Calculated properties

crystal  space group  case  functional  shear modulus of elasticity [GPa]  elastic modulus [GPa]  experiment
intermetallic Cs2Pd3  R-3m  -  r²SCAN  11  27  -
indium aluminum nitride InAl3N4  Cm  -  r²SCAN  104  263  -
manganese aluminum silicide Mn3Al4Si2  C2  -  r²SCAN  85  194  -
intermetallic Cu13Ga2  P-1  -  r²SCAN  49  132  -
Ra2HBr2F  P4/nmm  -  r²SCAN  16  41  -
Ga2SbP  I-42d  -  r²SCAN  45  110  -
α-Sn2P2O7  P21/c  -  r²SCAN  24  55  -
FeCrTeO6  P42nm  -  r²SCAN+U  108  277  -
intermetallic Co5Al6  P-3m1  -  r²SCAN  108  262  -
B2 TiCo  Pm-3m  non-spin-polarized  r²SCAN  27.4  78.6  TiCo (Pm-3m): shear modulus = 54 GPa, Young's modulus = 143 GPa
Sc3S  Cmcm  -  r²SCAN  50  122  -
Al4GeO8  C2/m  -  r²SCAN  109  276  -